{"compound": "InPd5Sn", "space_group": "R3m, no. 160", "method": "DFT (PBE)", "density of states N(E) averaged over approximately EF ± 0.2 eV [states/eV per atom]": 0.508}
{"compound": "CrO4Sr", "space_group": "I41/amd, no. 141", "method": "RPBE", "volume [Å3/atom]": 16.9, "measured": "CrO4Sr (P21/c): volume 14.26 Å³/atom (diffraction)"}
{"compound": "1T-HfS2", "system": "uniaxially strained by -1% along [1-100]", "method": "PBE+D3(BJ)", "directionally averaged hole effective mass (harmonic mean) [m0]": 0.643, "energy relative to the unstrained structure [meV/atom]": 0.939, "uniaxial tensile stress (negative in compression) [GPa]": -1.391}
{"compound": "O4SZn", "space_group": "F-43m, no. 216", "method": "HSE06@PBE", "calculated Eg [eV]": 6.47}